Simulation summary

| Crystal | Symmetry | System | Method | Remark | Result | measured |
|---|---|---|---|---|---|---|
| hexagonal Y3CuAg2Sn3 | P-62m | - | vdW-DF3-opt1 | - | DOS within ~0.2 eV of EF 0.633 states/eV per atom | - |
| cubic Sr2CdSeO6 | Fm-3m | - | r2SCAN | - | me* 0.24 m₀ | - |
| tetragonal In2AsAl2P5 | I-4m2 | - | r2SCAN+SOC | - | DOS within ~0.2 eV of EF 0.089 states/eV per atom | - |
| trigonal La3YLu2O9 | P3m1 | -3% (10-10) biaxial strain | PBEsol | doubtful | hole effective mass (harmonic mean over directions) 4.092 m₀ | - |
| L12 Pd3Sn | - | - | r2SCAN | - | average volume per atom 16 Å³/atom | volume 15.61 Å³/atom (diffraction) |
| Pb5SnZnS7 | R3m | - | MACE-MPA-0 (machine-learned potential) | - | average volume per atom 26 Å³/atom | - |
| orthorhombic IrNi3Cu4 | Cmm2 | - | PBEsol | - | bulk modulus B 213 GPa | - |
| trigonal W3VS2Se4Te2 | P3m1 | - | r2SCAN+D3(BJ) | - | formation energy -0.6 eV per atom | - |
| Y2Ag2ZrTiS8 | C2/m | - | SCAN+rVV10 | - | average volume per atom 22 Å³/atom | - |
| trigonal ScBiO3 | P-3m1 | - | PBEsol | - | me* 0.58 m₀ | - |
| LaCo2B2 | I4/mmm | - | PET-MAD-S 1.6 (machine-learned potential) | - | average volume per atom 13 Å³/atom | - |
| HfSiC2 | R3m | - | mTASK | - | theoretical energy band gap 1.4 eV | - |
| VMoIr10 | Imm2 | - | PET-OMat-S (machine-learned potential) | - | average volume per atom 14 Å³/atom | - |
| triclinic YAl2Hf3C5N | P1 | - | PET-OMAD-S (machine-learned potential) | - | formation energy -0.5 eV per atom | - |
| hexagonal Ta4SnC2S | P-6m2 | - | PET-MAD-S 1.6 (machine-learned potential) | without LO-TO splitting | highest Γ-point phonon frequency 614 cm-1 | - |
| orthorhombic V2CoIn | Immm | - | WC | - | DOS within ~0.2 eV of EF 1.077 states/eV per atom; ⟨vF⟩ 2.158 10⁵ m/s | - |